HSE06 gives hexagonal TiAgZn (P-6m2) (in the HfAgZn lattice) a calculated energy gap of 0.00 eV.
rVV10 gives monoclinic Sc3AsS2Se4 (Cm) a lowest q = 0 optical phonon frequency ν_opt (minus sign if imaginary) of 60.70 cm-1.
r²SCAN gives Fe4Ga3 (I4/mmm) (on the lattice of Fe4Al3) a mean nearest-neighbour (NN) spacing of 2.503 angstrom and a ⟨d⟩ from the Ga site to its 14 NNs of 2.753 angstrom.
r²SCAN gives triclinic AgMnInTe3 (P1) (+3% (100) biaxial strain, out-of-plane dimension fixed) a magnetic moment of 0.00 μ_B/atom.
HISS gives triclinic Mg3Zn3S2Te4 (P1) a cell volume per atom of 27.3 Å³ per atom.
SOGGA gives delafossite CuInO2 a lowest q = 0 optical phonon frequency ν_opt (minus sign if imaginary) of 124.3 cm-1.
GFN1-xTB (tight binding) gives TiN a cell volume per atom of 9.2 Å³ per atom. In the lab, TiN (Fm-3m) shows a volume of 9.51 Å³/atom (diffraction).
HSE06 gives rhombohedral Pb4SnSe2Te3 (R3m) a heat of formation of -0.48 eV atom⁻¹.
PBEsol gives PbCl2-type CaCl2 a cell volume per atom of 22.3 Å³ per atom. Measurements on CaCl2 (Pnnm) find a volume of 28.09 Å³/atom (diffraction).
vdW-DF2 predicts that rhombohedral V2GaC (R3m) has an average DOS within approximately ±0.2 eV of the Fermi level of 0.625 states/eV per atom and a ⟨vF⟩ of 2.771 10⁵ m/s.
PET-OMat-S (machine-learned potential) gives GaAl5P5As (Cm) (at 3 GPa) a cell volume per atom of 20.6 Å³ per atom.
r²SCAN predicts that rhombohedral CuGaSn2O6 (R3) has a heat of formation of -1.55 eV atom⁻¹.